Compound & Symmetry & Theory & Result & observed \\
\hline
monoclinic Mg₈IrAu₂ & No. 12 & DFT (r2SCAN) & unscreened Drude plasma energy 5.48 eV; lowest of the three principal unscreened plasma energies 4.58 eV; lowest plasmon energy 11.22 eV; −ε1/ε2 at 633 nm 0.69; solar-weighted absorptance of an optically thick sample 27 %; T_lum (film thickness 10 nm) 27 % & - \\
monoclinic Sr₂InSbO₆ & No. 14 & hybrid DFT (HSE06) & calculated smallest direct gap 3.61 eV; bandgap calculated with spin–orbit coupling (SOC) 3.56 eV; calculated SOC-corrected minimum direct gap 3.62 eV & optical gap 4.0 eV (roughly, leaving aside a weak absorption at lower energies, at room temperature, by diffuse reflectance, on a powder), band gap 4.2 eV (powder, diffuse reflectance) \\